| compound | space group | system | functional | remark | result | measured |
|---|---|---|---|---|---|---|
| Ta$_{3}$Mo | Immm | fixed Zr$_{3}$Mo cell | r²SCAN | - | N(E) within ~0.2 eV of E$_{F}$ 1.028 states/eV per atom; Fermi velocity averaged over the Fermi surface 3.931 10⁵ m/s | - |
| LiAgSc2Te4 | I-4 | - | GGA-PBEsol | - | frequency of the lowest Γ-point optical mode (negative values denote imaginary frequencies) 28.12 1/cm; average ε$_{∞}$ 7.373; isotropically averaged refractive index n(λ → ∞) 2.715; n$_{e}$ − n$_{o}$ -0.020 | - |
| ScIrGa$_{2}$ | Cmcm | - | optB88-vdW | - | N(E) within ~0.2 eV of E$_{F}$ 0.615 states/eV per atom | - |
| BeMgCd$_{2}$Te$_{3}$Se | Cm | - | AM05 | - | E$_{form}$ -0.51 eV atom⁻¹ | - |
| Ba$_{2}$MgSe$_{3}$ | Immm | - | r²SCAN | - | hole effective mass m$_{h}$* harmonically averaged over directions 0.556 m_e; 50th-percentile optical transition energy 5.985 eV | - |
| SnZn4Se2Te3 | R3m | - | GGA-PBEsol | - | frequency of the lowest Γ-point optical mode (negative values denote imaginary frequencies) 12.68 1/cm | - |
| InGa$_{2}$AlSb$_{4}$ | Pmm2 | - | GGA-PBEsol | - | Voigt–Reuss–Hill shear modulus 27.25 GPa; Young's modulus (Voigt–Reuss–Hill average) 69.16 GPa; Hill-averaged Poisson ratio 0.269; empirical Vickers hardness estimate 4.115 GPa; polycrystalline P-wave velocity 4.036 km s⁻¹ | - |
| CaGe$_{4}$O$_{9}$ | C2 | - | rigid-ion Morse (force field) | - | frequency of the lowest Γ-point optical mode (negative values denote imaginary frequencies) 79.62 1/cm | - |
| Al$_{3}$NPAs | Imm2 | - | r²SCAN0 | - | calculated energy band gap 2.15 eV | - |
| PbGe4C | P3m1 | on the lattice of SnGe4C | HSEsol | - | N(E) within ~0.2 eV of E$_{F}$ 0.144 states/eV per atom | - |
| ZrTaRu$_{2}$ | P4/mmm | - | SevenNet-0 (machine-learned potential) | - | bulk modulus B$_{0}$ 170 GPa | - |
| hexagonal perovskite BaNiO3 | - | - | GGA-PBEsol | - | mean atomic volume 12.9 A^3/atom | volume 13.20 Å³/atom (diffraction) |
| Mg$_{2}$Sc$_{6}$CO | Fm-3m | - | SevenNet-0 (machine-learned potential) | - | E$_{form}$ -0.92 eV atom⁻¹ | - |
| AgIn$_{2}$AsS$_{2}$ | I-4m2 | - | PET-MAD-S 1.6 (machine-learned potential) | - | E$_{form}$ -0.50 eV atom⁻¹ | - |
| Ti$_{3}$W$_{5}$ | Cmmm | - | EAM (force field) | - | mean atomic volume 16.5 A^3/atom | - |
| SrGaAlS$_{4}$ | P4/nbm | - | PET-OMAD-S (machine-learned potential) | - | elastic stiffness c44 20.32 GPa; Hill-averaged Poisson ratio 0.253; polycrystalline P-wave velocity 4.576 km s⁻¹; transverse acoustic velocity v$_{T}$ in polycrystalline form 2.632 km s⁻¹; θ$_{D}$ from elastic constants 306.5 K | - |
| Nb$_{2}$PtPd | P4/mmm | - | GGA-PBEsol | - | bulk modulus B$_{0}$ 235 GPa | - |
| RbCd$_{3}$ZnPAs$_{2}$ | Pmm2 | - | PBEsol+D3(BJ)+U | doubtful: the gap is so narrow that the bands may be crossed or inverted | calculated energy band gap 0.07 eV | - |
| Sn$_{2}$Zn$_{2}$SSe$_{3}$ | R3m | - | r²SCAN+rVV10 | - | calculated smallest valence-to-conduction band gap at the same k-point 0.834 eV | - |
| SrCaLa$_{2}$Pt$_{8}$ | C2/m | - | vdW-DF2 | - | N(E) within ~0.4 eV of E$_{F}$ 0.605 states/eV per atom; energy relative to the composition-weighted average of CaLaPt$_{4}$ and SrLaPt$_{4}$ in their Immm forms 3.193 meV per atom | - |
| TiRu4Zn2Ge | P4/mmm | - | rSCAN | - | mean atomic volume 13.6 A^3/atom | - |
| SnN2 | Pa-3 | - | SCAN | - | mean atomic volume 11.0 A^3/atom | - |
| Rb2Sn2SbBi | Cm | - | HISS | - | mean atomic volume 39.6 A^3/atom | - |
| BaSnO$_{3}$ | Cmcm | - | RS-DDH | - | calculated smallest valence-to-conduction band gap at the same k-point 4.309 eV | BaSnO3 (cubic perovskite, Pm-3m): smallest direct gap 3.57 eV (single crystal, 300 K, STEM-EELS) |